Computed values

HSE predicts that cubic RhSbSe (P213, cubic) has a computed least direct gap of 1.54 eV and a computed band gap with spin-orbit coupling of 1.16 eV.

r²SCAN predicts that UMgPd6 (P4/mmm) has a magnetic moment of 0.00 μB per atom.

r2SCANh gives Ba2InSbSe5 (Cmc21) a computed band gap of 1.62 eV. When Ba2InSbSe5 (Cmc21) is measured, the band gap is 1.92 eV (powder).

DD-r2SCANH with spin-orbit coupling predicts that Ag2VO2(AsO4) (P-1) has a computed band gap of 3.44 eV.

r²SCAN predicts that orthorhombic Sr7In3N2 (Cmmm, orthorhombic) has a largest atomic moment of 0.22 μB, a magnetisation of 0.00 T, a size of the spin polarisation at Fermi level of 0.00 % and a lead of parallel spins over the best other order of -19 meV per magnetic atom.

r²SCAN gives monoclinic Ag2HgGeS4 (Pc, monoclinic) a density of 5.53 g/cm³, an energy above competing phases of -9 meV/atom and a cohesive energy of 3.04 eV/atom. As measured, Ag2HgGeS4 (orthorhombic) has a density of 5.629 g/cm³ (X-ray density).

r2SCAN, against HSE06's band edges gives Fe at an interstitial site in cubic tin disulfide (SnS2) (Fd-3m, cubic) a defect's deepest level, from the nearer band edge of 1.02 eV.

r2SCAN+rVV10 predicts that the orthorhombic zinc germanium nitride (120) surface (Pna21, orthorhombic) has a surface energy of 2.08 J/m².